At the DFT-PBEsol level, trigonal VCrC in P3m1 (on the lattice of HfCrC) (remark: without LO-TO splitting) shows a top optical phonon of 612 cm-1.
At the mBJ level, monoclinic Zn₂Sn₂As₃Sb in C2 (-2.4% biaxial strain in the (001) plane, other dimensions held) shows a theoretical smallest direct gap of 0.647 eV.
At the r²SCAN50 level, LaScGe2O7 in C2 shows a theoretical band gap of 9.2 eV.
According to DFT (r2SCAN), tetragonal Sc₂RuFe in P4/mmm (remark: doubtful) has a mean Fermi velocity of 3.145 10⁵ m/s, a shear modulus (Hill average) of 41.23 GPa, a Young's modulus (Hill average) of 109.3 GPa, an elastic constant C11 of 174.5 GPa, an elastic constant C12 of 43.61 GPa and an elastic constant C13 of 82.11 GPa.
At the DFT (r2SCAN) level, orthorhombic Ca₂CdSe₃ in Immm shows a density of 4.440 g/cm³, a mean distance to the nearest neighbour of 2.707 Å, a lattice constant a of 3.947 Å, a lattice constant b of 5.064 Å, a lattice constant c of 16.07 Å and a mean distance from the Se site to its 2 nearest neighbours of 2.707 Å.
At the HISS level, CaMgAu2 in P4/mmm (remark: without LO-TO splitting) shows a top optical phonon of 232 cm-1.
At the DFT-PBEsol level, hexagonal MgYZn₄ in P6/mmm shows a lowest optical phonon at the zone centre (negative if imaginary) of 79.08 cm⁻¹.
At the MACE-MPA-0 (machine-learned potential) level, orthorhombic ordered Al₀.₇₅Ga₀.₂₅P in Amm2 shows an energy of mixing from AlP and GaP in the P42/mnm structure of -0.155 meV/atom.
At the hybrid DFT (HSE06) level, tetragonal SrHg₃Ga in I4mm (+0.75% uniaxial strain along [100]) shows a density of states within about 0.2 eV of the Fermi level of 0.377 states/eV per atom, an energy relative to the unstrained cell of 0.328 meV/atom and a uniaxial stress, positive in tension of 0.464 GPa.
According to DFT (LDA), orthorhombic SnTe (tin telluride) in Pnma (at 4 GPa) has a density of states within about 0.2 eV of the Fermi level of 0.077 states/eV per atom.
At the MACE-MPA-0 (machine-learned potential) level, BaPd in P63/mmc shows an energy of formation of -0.5 eV/atom.
According to DFT (r2SCAN), Pd3MgO6 in Cmmm has a volume of 11 Å³/atom.
According to r²SCAN+D3(BJ), NbPt3S6Se2 in P3m1 has a density of states within about 0.4 eV of the Fermi level of 0.205 states/eV per atom.
At the DFT (r2SCAN) level, KBa2SbO in P4/mmm shows a theoretical band gap of 0.6 eV.
At the DFT-PBEsol level, BeCdGeTe4 in I-4 shows an energy of formation of -0.2 eV/atom.
According to GW (G0W0 from HSE06), NaHgSbS4 in I-4 has a theoretical band gap of 3.4 eV.
At the hybrid DFT (HSE06) level, tetragonal MgZn₂O₃ in I4̄m2 shows a theoretical band gap of 3.2 eV. As measured, MgZn2O3 (alloy, P63mc) has a band gap of 3.99 eV (film, optical transmission).
At the SG4 level, tetragonal La₃O₄Cl in P4/mmm (remark: without LO-TO splitting) shows a top optical phonon of 521 cm-1.
According to SevenNet-0 (machine-learned potential), triclinic CoSnCl₄F₂ in P1̄ has a volume of 23 Å³/atom.
At the DFT-PBEsol level, NaRa2O6Br in Fm-3m (-1.5% biaxial strain in the (001) plane, other dimensions held) (remark: without LO-TO splitting) shows a top optical phonon of 641 cm-1.
According to hybrid DFT (HSE06), rhombohedral Sc₄Te₃ in R3̄m (on the lattice of Sc4Se3) has a theoretical band gap of 0.0 eV.
According to hybrid DFT (HSE06), rhombohedral InAl₄N₃As₂ in R3m has a theoretical band gap of 0.0 eV.
At the hybrid DFT (HSE06) level, AcGaF6 in R-3m (at 8 GPa) shows a theoretical band gap of 9.0 eV.
At the DFT-PBEsol level, rhombohedral MgZr₂N in R3̄m shows a resistivity times mean free path, ρλ (in the basal plane) of 12.08 10⁻¹⁶ Ω m² and a resistivity times mean free path, ρλ (along c) of 12.36 10⁻¹⁶ Ω m².